First-principles data

Compound	Space group	Case	Theory	Result	measured
stannite Cu2CdSiTe4	I-42m	(001) surface, against: TiO2	band alignment (HSE06, as a correction to r2SCAN+rVV10)	HSE06 conduction band offset at the most stable surface relative to rutile TiO2 1.28 eV; VBO relative to rutile TiO2 (HSE06, positive for a VBM below that of the rutile) -3.38 eV; min(CBO, VBO) with respect to rutile TiO2 (HSE06) -3.38 eV	-
KZr2N3	I4/mmm	-	r2SCAN meta-GGA	mean atomic volume 15.8 Å^3/atom	-
RuPt2(0001) surface	P6_3/mmc, #194	slab: large	RPBE	ΔE_O (RPBE) 1.94 eV; OH adsorption energy (RPBE) 1.08 eV; O adsorption energy minus OH adsorption energy (RPBE) 0.86 eV	-
HoPd2Si(211) surface	Pnma, #62	-	r2SCAN meta-GGA	work function Φ 4.06 eV	-
Ca4Mg3Zn8Os(CO3)16	R-3, #148	spin-unpolarized	r2SCAN meta-GGA	calculated electronic band gap 1.83 eV	-
lead hafnium oxide(0001) surface	R-3, #148	-	r2SCAN meta-GGA	IE (semilocal DFT) 5.29 eV; semilocal EA 1.79 eV	-
tricalcium tungstate	R3, #146	-	HSE06, of the electrons alone, at long wavelengths	Δn 0.023; real part of the refractive index 1.907	-
Na5La5V6O26	Pm, #6	-	r2SCAN+U	magnetization M 0.00 μB/atom	-
MgZr2N3	Pnma, #62	-	r2SCAN meta-GGA	magnetization M 0.00 μB/atom	-
Zn35SnTe36	P3m1	-	r2SCAN+rVV10	ρ_calc 5.67 g cm⁻³; signed distance to the hull of all other phases (positive above) 26 meV per atom; cohesive energy 2.60 eV/atom	-
Na2Y2B2TeO10(010) surface	P2_1/c, #14	-	r2SCAN meta-GGA	VBM depth below vacuum 5.74 eV	-
MgPtSi(10-11) surface	P-62m, #189	-	r2SCAN meta-GGA	γ_surf 1.14 J/m²	-
Ti24Nb25Ge23	Pm, #6	-	r2SCAN meta-GGA	E_form -0.53 eV/atom	-
CoAl3O6(20-1) surface	Cm, #8	spin-unpolarized	r2SCAN meta-GGA	γ_surf 1.29 J/m²	-
KCu6O8	C2/m, #12	-	r2SCAN+U+rVV10	mean atomic volume 13.1 Å^3/atom	-
In3Te4Se	R-3m	-	r2SCAN+rVV10	magnetization M 0.00 μB/atom	-
KAg23YNi7F48	P-1, #2	-	r2SCAN+U	incompressibility 68 GPa	-
CsHf12Sb4Te4	Cmmm, #65	-	r2SCAN+rVV10, with faces that a learned potential relaxed and DFT didn't	E_f (5 nm NP, from slabs relaxed by MLIP, not DFT) -0.416 eV/atom	-
KSc2Hf3B8O2	P-6m2, #187	-	r2SCAN meta-GGA	magnetization M 0.00 μB/atom	-
K4MgAu7	P-3m1, #164	-	r2SCAN meta-GGA	incompressibility 52 GPa	-
Zn2Ga2S5	P21	-	r2SCAN meta-GGA	incompressibility 48 GPa	-
ceria (CeO2)	Fm-3m	-	r2SCAN+U	mean atomic volume 13.4 Å^3/atom	volume = 13.19 Å³/atom (295 K, diffraction)
MnFe3Co4	R-3m	-	r2SCAN meta-GGA	signed spin polarisation of the current (majority +, minority −) 93 %; ħω_p (minimum over directions) 5.07 eV; maximum plasma frequency over all directions 5.46 eV; ρλ product 16.3 10⁻¹⁶ Ω m²; best-axis ρλ product 15.1 10⁻¹⁶ Ω m²; ρλ figure of merit along the least favorable axis 17.0 10⁻¹⁶ Ω m²	-
NbMoO4(110) surface	P-1, #2	-	r2SCAN meta-GGA	VBM depth below vacuum 4.43 eV	-